Calculated properties

- Li3La in Pm-3m: PBEsol energy of formation 0.31 eV per atom
- GaPt in P213, No. 198: r2SCAN (remark: doubtful: it includes the strain energy of another functional's geometry) energy of formation -0.68 eV per atom [expt.: formation enthalpy -115 kJ/mol (give or take 0.024, by direct synthesis calorimetry)]